- LiTaIrAl (F-43m), ε_biax = +4.5% in the (001) plane, all other strains zero: r2SCAN+D3(BJ) calculated bandgap energy 0.60 eV
- Zr8CuAgGa2 (P422): DFT-PBEsol calculated bandgap energy 0.00 eV
- ThSiSe (I4/mmm): HISS calculated bandgap energy 0.00 eV
- Co2AlGe2 (P-3m1), +2% biaxial strain in the (0001) plane, other dimensions held: vdW-DF2 calculated bandgap energy 0.00 eV
- CuBS₂ (I-42d): HISS calculated bandgap energy 3.23 eV [expt.: band gap 3.61 eV (powder, UV-Vis diffuse reflectance)]
- InGa2P3 (I-4m2), -1.5% biaxial strain in the (001) plane: HSEsol calculated bandgap energy 2.02 eV
- Cs3RbS2 (P-4m2), at 0.5 GPa: DFT-HSE06 calculated bandgap energy 2.84 eV
- MgScNO (P4/mmm), at 12 GPa: DFT-HSE06 calculated bandgap energy 1.92 eV
- InTaO₄ (Cmmm), (001)-plane biaxial strain: +3%: DD-RSH-CAM calculated bandgap energy 4.86 eV
- Be2ZnCdTe4 (Pm): DFT-r2SCAN calculated bandgap energy 2.12 eV
- Hf2ZrSSe5 (P3m1): r2SCAN+D3(BJ) calculated bandgap energy 0.65 eV
- RbNaMgO₂ (C2/c): AM05 calculated bandgap energy 2.61 eV
- RbInO₂ (R-3m): DFT (LDA) calculated bandgap energy 2.05 eV
- CuHg₂InTe₄ (I-42m): DFT (LDA) calculated bandgap energy 0.00 eV
- NaNCO (Cmcm): GW (G0W0 from PBE) calculated bandgap energy 7.96 eV
- MgYScHfO₆ (R3), (0001)-plane biaxial strain: -2.4%: DFT-HSE06 calculated bandgap energy 6.40 eV